Calculated properties

formula  space group  experimental value  theory  remark  result
CsLa2CuTeS3  Cmcm  -  r²SCAN+rVV10  -  nearest-neighbour Cu–S distance 2.34 Å; nearest-neighbour La–S distance 2.77 Å; nearest-neighbour La–Te distance 3.24 Å; nearest-neighbour Cs–S distance 3.61 Å
ordered Hf0.5Zr0.5Mn2  R3m, No. 160  -  r2SCAN meta-GGA  -  G-modulus 86.1 GPa; Young's modulus E 184 GPa; Poisson ratio 0.07; mass density 8.41 g/cm³; hydrostatic bulk modulus 70.8 GPa; universal elastic anisotropy index 0.09
La2NiRhSi4  Amm2, No. 38  -  r2SCAN meta-GGA  -  Rh 4d PDOS per atom integrated over occupied states 8.4; occupied Rh 4d band centre relative to EF -3.29 eV; Si 3p PDOS per atom integrated over occupied states 2.8; occupied Si 3p band centre relative to EF -3.61 eV
hexagonal manganese arsenide  -  plasma energy 3.03 eV (polycrystal, optical measurement)  r2SCAN meta-GGA  -  ħω_p (intraband, unscreened) 5.16 eV; lowest principal unscreened plasma frequency 4.97 eV; lowest plasmon energy ħω_pl 18.78 eV; −ε1/ε2 at 633 nm 0.46; solar-weighted absorptance of an optically thick sample 38 %; daylight transmittance of a 10 nm film 36 %
Ba2AmSbO6  R-3  -  r2SCAN meta-GGA  -  abs(CQ) for Sb 1.84 MHz; highest Sb NQR frequency 0.551 MHz; principal component of the electric field gradient at the oxygen site 6.88 ×10²¹ V/m²; O quadrupolar asymmetry parameter ηQ 0.13; abs(CQ) for O 4.26 MHz; highest O NQR frequency 1.27 MHz
Ti2ZnN  Cmcm, No. 63  -  r2SCAN meta-GGA  -  unscreened plasma frequency 2.97 eV; root mean square (RMS) electron velocity on the Fermi surface 2.87 ×10⁵ m/s; product of resistivity and mean free path 17.4 ×10⁻¹⁶ Ω m²; minimum plasma frequency 2.42 eV; largest intraband plasma frequency 3.71 eV; ρ0λ along the best axis 10.9 ×10⁻¹⁶ Ω m²
C2H12F4N2O2V  P21  -  r²SCAN+U+rVV10  -  formation energy per atom -1.14 eV/atom
Ag2CuGeS4  I-4  -  r2SCAN meta-GGA  metallic, and in good metals electrons carry most of the heat  electronic contribution to the thermal conductivity at 300 K (Wiedemann–Franz law) 7.1 W/(m·K); B/G 3.94; vl 4.41 km/s; transverse sound velocity 1.92 km/s; vm 2.17 km/s; TD 235 K; glass limit of κ_lat 0.61 W/(m·K)
Fr2MnSe2  Ibam, No. 72  -  r²SCAN+rVV10  -  n-type DOS effective mass 0.26 mₑ; conduction-band effective DOS at 300 K 3.4e+18 per cm³; energy separation to the next conduction band of the same spin 0.49 eV; effective hole mass 6.2 mₑ; effective hole mass for density of states calculations 8.7 mₑ; valence-band effective DOS at 300 K 6.5e+20 per cm³
Cu2Au2Zn  C2/m, No. 12  -  r2SCAN meta-GGA  -  L* value 86; CIELAB a* 6; colour coordinate b* 19; CIELAB chroma C* 20
TaNb2WSe8  Imm2, No. 44  -  r²SCAN+rVV10  -  calculated band gap in the presence of spin-orbit coupling 0.00 eV
Ag4Zn3In  Immm, No. 71  -  r2SCAN meta-GGA  -  G-modulus 21.2 GPa; Young's modulus E 59.0 GPa; Poisson ratio 0.39; mass density 9.16 g/cm³; hydrostatic bulk modulus 90.0 GPa; universal elastic anisotropy index 9.1
CuInI4  I-4, No. 82  -  r²SCAN+rVV10  -  barycentre of the filled part of the I 5p band referenced to the valence band edge Ev -2.51 eV
MnTiNbSe4  P1  -  r2SCAN meta-GGA  -  magnetic moment 0.00 μB per atom
Sc2PdZn  P4/mmm, No. 123  -  r2SCAN meta-GGA  -  principal component of the electric field gradient at the scandium site -0.10 ×10²¹ V/m²; Sc quadrupolar asymmetry parameter ηQ 0.00; abs(CQ) for Sc 0.554 MHz; highest Sc NQR frequency 0.119 MHz; principal component of the electric field gradient at the palladium site -3.23 ×10²¹ V/m²; Pd quadrupolar asymmetry parameter ηQ 0.00
LaVOSe2  C2/m, No. 12  -  HSE06 hybrid DFT  -  calculated bandgap 0.80 eV